First-principles data

Hg3MgS2Te2 [#6], +0.8% equibiaxial strain in (001) by r2SCAN meta-GGA -> strain energy 0.683 meV/atom, mean in-plane stress σ_∥ (positive = tensile) 0.468 GPa
Fe [#225] by DFT-LDA (remark: doubtful) -> average volume per atom 9.6 Å³/atom [measured: volume = 11.58 Å³/atom (diffraction)]
Ni2LiP2 [#139], +1.5% equibiaxial strain in (001) by r2SCAN meta-GGA -> average volume per atom 13.0 Å³/atom [measured: unstrained Ni2LiP2 (I4/mmm): volume = 13.04 Å³/atom (diffraction)]
SnLa4SeS2 [#119] by DFT (PBEsol) -> density of states within about 0.4 eV of the Fermi energy 0.468 states/eV per atom, polycrystalline shear modulus in the Voigt-Reuss-Hill approximation 37.49 GPa, E_VRH 95.73 GPa, ω_max(Γ) of the simulation cell 261.5 cm-1, ΔE_mix vs. I4/mmm La4SnSe3 and I4/mmm La4SnS3 0.726 meV/atom, ν (Hill average) 0.277
Nb2O5 [#12], under uniaxial strain of +1.6% in the [100] direction, other dimensions fixed by DD-r2SCANH -> computed E_g (direct) 5.186 eV [measured: unstrained Nb2O5 (orthorhombic, Pbam): band gap = 3.5 eV]
CdB2O4 [#66] by HSE06 hybrid DFT -> computed E_g (direct) 4.831 eV, polycrystalline shear modulus in the Voigt-Reuss-Hill approximation 54.58 GPa, E_VRH 143.6 GPa, ν (Hill average) 0.316, isotropic aggregate V_P 6.379 km/s, polycrystalline transverse sound velocity 3.310 km/s
YGeS [#129] by PET-MAD-S 1.6 (machine-learned potential) (remark: without LO-TO splitting) -> maximum zone-center phonon frequency (no LO-TO splitting) 274 cm-1
Pt2Ti [#63] by DFT (PBEsol) -> lowest optical phonon frequency at Γ (imaginary shown as negative) 38.72 cm-1, λ_e-ph 1.035, electronic mean free path at T = 300 K 2.296 nm
Ca2Pd3In [R-3m] by r2SCAN+D3(BJ)-ATM -> density of states within about 0.2 eV of the Fermi energy 0.427 states/eV per atom
CdLa2VO6 [R-3], on the lattice of MgLa2VO6 by HSE06 hybrid DFT -> highest spin magnetic moment among all atomic sites 0.809 μB
LuScSe2BrCl [Pmm2] by DFT-LDA -> electron effective mass 0.90 m_e
InZrCu4 [F-43m] by MACE-MPA-0 (machine-learned potential) -> isotropic aggregate V_P 4.512 km/s, polycrystalline transverse sound velocity 2.234 km/s, θ_D^el 304.4 K